DFT results

According to PBEsol, rutile tin dioxide ((110) in-plane biaxial strain of +1.2%) has a calculated band gap of 0.69 eV. Experimentally, unstrained SnO2 (P42/mnm) has a band gap of 3.6 eV (0 K).

At the PBE level, TaSbSe5 [Pm, No. 6] shows a calculated band gap of 0.00 eV.

At the r2SCAN level, carobbiite (potassium fluoride) ((111) in-plane biaxial strain of +3.6%, no out-of-plane cell relaxation) shows a calculated band gap of 6.22 eV. As measured, unstrained KF (rocksalt, Fm-3m) has a band gap of 10.7 eV.

According to PBEsol, Cd2NF [R-3m] has a calculated band gap of 0.00 eV. Experimentally, Cd2NF (alloy, Fm-3m) has an optical gap of 2.48 eV (298 K, UV-vis diffuse reflectance).

At the PW91 level, In2GaP2As [P-3m1, No. 164] shows a calculated band gap of 0.00 eV.

According to PBEsol, Ir2TlGe2 [P-3m1, No. 164] has a calculated band gap of 0.00 eV.

According to PBEsol, Pb3V2O7 [I4/mmm, No. 139] has a calculated band gap of 0.00 eV.

According to GW (G0W0@PBE), galena (lead sulfide) [Fm-3m, No. 225] (uniaxial strain ∥ [111]: +2.4%) has a calculated band gap of 0.65 eV. Measurements on unstrained PbS (Fm-3m) find a band gap of 0.41 eV (powder, diffuse reflectance).

At the PBEsol level, ordered Sn0.5Ge0.25Si0.25O2 [Cmmm, No. 65] ((001) in-plane biaxial strain of +4.5%) shows a calculated band gap of 0.68 eV.

At the HSEsol level, ordered In0.75Ga0.25Te [I422, No. 97] ((110) in-plane biaxial strain of -3%) shows a calculated band gap of 0.30 eV.

According to PBE, cubic barium chloride has a calculated band gap of 5.63 eV.

According to HSE06, Rb2LiLuCl6 [R-3m, No. 166] has a calculated band gap of 6.65 eV.

At the r2SCAN level, a sheet of W2S3Se (+0.5% uniaxial strain along a shortest lattice vector) shows a calculated band gap of 1.96 eV.

At the PBEsol level, SrRuO3 (SRO) [Cmcm, No. 63] shows a calculated band gap of 0.00 eV. Measurements on SrRuO3 (Pnma) find a band gap of 0 eV (a metal, no gap).

According to HSE06@PBE, Sr2PbSnO6 [C2/m, No. 12] ((001) in-plane biaxial strain of +1.5%) has a calculated band gap of 1.69 eV.

According to HSE06@PBE, ordered Sn0.5Ge0.5S [Pmn2_1, No. 31] (sheared by +1.5% between the [001] and [010] axes) has a calculated band gap of 1.23 eV.

At the GW (G0W0@PBE) level, rock salt cesium chloride shows a calculated band gap of 7.67 eV. Experimentally, CsCl (Pm-3m) has a band gap of 8.3 eV.

At the PBE level, Ag5PS4Cl2 [Amm2, No. 38] ((010) in-plane biaxial strain of +1.6%, no out-of-plane cell relaxation) shows a calculated band gap of 1.28 eV. In the lab, unstrained Ag5PS4Cl2 (Amm2) shows a band gap of 2.71 eV (powder, UV-vis-NIR diffuse reflectance).

According to HSE06@PBE, HfSiO4 [Cmmm] (at 6 GPa) has a calculated band gap of 3.80 eV. When HfSiO4 (amorphous) at ambient pressure is measured, the band gap is 6.0 eV.

According to GW (G0W0@PBE), tetragonal lithium metaborate (uniaxial strain ∥ [001]: -1.5%) has a calculated band gap of 9.98 eV. As measured, unstrained LiBO2 (P21/c) has an optical gap of 7.56 eV (vacuum-UV transmission cutoff).

At the optB88-vdW level, Ag3Cu2NiSn2 [Amm2, No. 38] ((010) in-plane biaxial strain of -0.75%) shows a calculated band gap of 0.00 eV.

According to HSE06, YAl2N3 [P-3m1, No. 164] has a calculated band gap of 2.60 eV.

According to PBEsol, BaZrSi2 [Amm2, No. 38] has a calculated band gap of 0.00 eV.

According to PBE, CoFe [R-3m, No. 166] has a calculated band gap of 0.00 eV. In the lab, CoFe (phase not stated) shows a band gap of 0 eV (metallic, no gap).